Calculated properties

| Compound | Space group | System | Functional | Remark | Result | experiment |
|---|---|---|---|---|---|---|
| SiSn | P63mc | at 2 GPa | GFN1-xTB (tight binding) | - | atomic volume 26.6 Å³/atom | - |
| Zr2TiO6 | P-3m1 | - | DFT-PBE | - | formation energy from the elements -3.15 eV per atom | - |
| SbAlAs2 | P3m1, trigonal | - | DFT-PBEsol | - | lowest q = 0 optical phonon frequency ν_opt (minus sign if imaginary) 81.96 cm^-1 | - |
| Mg4OSe3 | R3m, rhombohedral | - | DFT-PBE | without LO-TO splitting | top zone-centre optical mode 562 cm^-1 | - |
| GaInN2 | P3m1 | at 0.5 GPa | GW (G₀W₀@PBE) | - | computed VBM–CBM gap 0.76 eV | In0.5Ga0.5N (alloy, wurtzite, P63mc): band gap 1.75 eV (film, 295 K, optical absorption) |
| B1 lead(II) sulfide | - | - | GW (G₀W₀@PBE) | - | computed VBM–CBM gap 0.71 eV | band gap 0.4 eV (bulk) |
| LiC | Immm | -1% biaxial strain in the (001) plane | DFT-PBE | - | atomic volume 11.6 Å³/atom | unstrained LiC (Immm): volume 11.99 Å³/atom (diffraction) |
| face-centered cubic platinum | - | at p = 5 GPa | rSCAN | - | atomic volume 15.1 Å³/atom | Pt (Fm-3m) at ambient pressure: volume 15.08 Å³/atom (diffraction) |